DFT results

| compound | symmetry | system | experimental value | method | remark | result |
|---|---|---|---|---|---|---|
| Cs2FI | P4/mbm, tetragonal | - | - | LDA | - | volume 36.4 A^3/atom |
| palladium nickel silicide (PdNiSi2) | Pmn21, orthorhombic | - | - | r2SCAN | - | volume 13.4 A^3/atom |
| In2GaAlAs3P | Cm, monoclinic | - | - | PBE+D3 | - | calculated energy gap 0.55 eV |
| intermetallic CoNi7Al8 | Pmmm, orthorhombic | - | - | MACE-MPA-0 (machine-learned potential) | - | lowest zone-centre optic mode frequency (negative when imaginary) 110.5 cm-1 |
| ordered SnS0.75Se1.25 | Cm, monoclinic | -1% (100) biaxial strain | - | LDA | - | strain energy per atom 1.970 meV per atom; average in-plane stress (σxx + σyy)/2 (tensile > 0) -1.357 GPa |
| manganese cobalt nitride (Mn2Co2N) | P4/mmm, tetragonal | (110) plane strained biaxially by +2%, remaining dimensions unchanged | - | PBEsol | - | mean distance to the closest neighbouring atom 2.022 Å; shortest center-to-vertex distance in the Co coordination polyhedron 1.866 Å; largest Co–ligand distance in the first coordination shell 2.679 Å |
| NbOBr3 | C2/m, monoclinic | at the lattice parameters of PaOBr3 | - | r2SCAN+D3(BJ) | - | lowest zone-centre optic mode frequency (negative when imaginary) 13.92 cm-1 |
| hexagonal GaN | - | - | Debye temperature 600 K (298 K) | PBE | - | Debye temperature from elastic wave velocities 602.8 K |
| PbGeSi | P3m1, trigonal | - | - | PBEsol | - | D_calc 6.303 g/cm^3; mean distance to the closest neighbouring atom 2.516 Å; lattice parameter a 4.213 Å; length of lattice vector c 21.11 Å; mean Pb-site bond distance (CN = 4) 2.694 Å |
| intermetallic Pt3IrAl4 | R3, rhombohedral | - | - | r2SCAN | - | formation energy from the elements -1.03 eV atom⁻¹ |
| Sb4S3Te3 | C2/m | -0.75% biaxial strain in the (100) plane | - | PBE+D3(BJ) | - | largest Sb–ligand distance in the first coordination shell 3.057 Å; ε⊥ (normal to the (100) plane) 0.718 % |
| InCuH2O2 | P-4m2, tetragonal | under 4 GPa pressure | - | BLYP | - | volume 11.2 A^3/atom |
| beta-Ge3N4 | P63/m | +2% biaxial strain in the (0001) plane | - | PBE | - | electron band mass 0.23 mₑ |
| 15R-SiC | R3m | +1% biaxial strain in the (0001) plane | unstrained SiC (4H, P63mc): hole mass 1 m_e (density-of-states) | BLYP+D3(BJ) | - | directionally averaged hole effective mass (harmonic mean) 0.551 mₑ |
| Cr2SiO4 | Fddd, orthorhombic | uniaxial [001] strain of +3% | - | LDA | - | net spin moment 0.00 μB per atom |
| tantalum titanium ruthenium oxide (TaTi2RuO8) | Pmmm, orthorhombic | - | - | PBEsol | - | volume 10.8 A^3/atom |
| Zn4GeSiO8 | I-4, tetragonal | [001] axis strained by +1.5%, remaining dimensions unchanged | - | rigid-ion Morse (force field) | - | strain energy per atom 1.593 meV per atom; uniaxial stress σ (positive in tension) 2.885 GPa |
| LiAgF2 | R-3m | -3% uniaxial strain along [1-100] | - | RPBE | - | electron band mass 1.03 mₑ |
| Pt10In2CS | Pmmm | at 1.5 GPa | - | PBE | - | lattice parameter a 4.126 Å; b lattice parameter 7.039 Å; length of lattice vector c 7.542 Å; D_calc 16.86 g/cm^3; mean distance to the closest neighbouring atom 2.491 Å; shortest center-to-vertex distance in the In coordination polyhedron 2.777 Å |
| Ca2MgCdN2I2 | Cmm2, orthorhombic | - | - | PET-OMat-S (machine-learned potential) | - | formation energy from the elements -0.72 eV atom⁻¹ |
| AuSbS2 | P3m1, trigonal | - | - | PET-MAD-S 1.6 (machine-learned potential) | - | volume 26.2 A^3/atom |
| intermetallic NbCuCo2 | P4/mmm, tetragonal | - | - | PBEsol | - | D_calc 9.557 g/cm^3; mean distance to the closest neighbouring atom 2.522 Å; lattice parameter a 3.776 Å; length of lattice vector c 3.342 Å; mean Nb-site bond distance (CN = 12) 2.571 Å |
| ilmenite-type MgSnO3 | R-3 | - | - | PBEsol | - | calculated lowest direct bandgap 2.911 eV |
| Pb3Se2Te | C2/c, monoclinic | -0.8% (100) biaxial strain | - | MACE-MPA-0 (machine-learned potential) | - | strain energy per atom 0.712 meV per atom; average in-plane stress (σxx + σyy)/2 (tensile > 0) -0.448 GPa |
| YScB4N6 | Cm, monoclinic | - | - | mBJ | - | electron band mass 1.26 mₑ |
| SiO2 | I41/amd, tetragonal | - | SiO2 (P3221): volume 12.55 Å³/atom (diffraction) | PBEsol | - | volume 8.6 A^3/atom |
| HfTiMo2 | P2/m | at 6 GPa | - | PBE | - | density of states within about 0.2 eV of the Fermi energy 1.073 states/eV per atom |
| chalcopyrite CuAlSe2 | I-42d | - | band gap 2.67 eV (chalcopyrite) | PBEsol | - | calculated energy gap 0.95 eV |
| HfNbC2 | P4/mmm | - | - | PET-OMat-S (machine-learned potential) | without LO-TO splitting | highest phonon wavenumber at q = 0 (without LO–TO splitting) 599 cm-1 |
| ZrSnSe2Te2 | - | 2D form, biaxial in-plane strain ε = -3% | - | MACE-MPA-0 (machine-learned potential) | - | strain energy per atom 16.14 meV per atom; mean in-plane stress (σxx + σyy)/2 (negative in compression) -1.939 N/m |
| MnCoB2 | Pmn21 | -1.2% uniaxial strain along [001] | unstrained Co0.5Mn0.5B (alloy, Pnma): saturation moment per atom 0.4245 μB (VSM) | PBE | - | net spin moment 0.49 μB per atom |
| ordered Hg0.2Cd0.8Te | I-4, tetragonal | at the lattice parameters of HgZn4Te5 | unstrained Hg0.2Cd0.8Te (alloy, F-43m): band gap 1.05 eV (300 K, optical transmission) | LAK | - | calculated lowest direct bandgap 1.540 eV |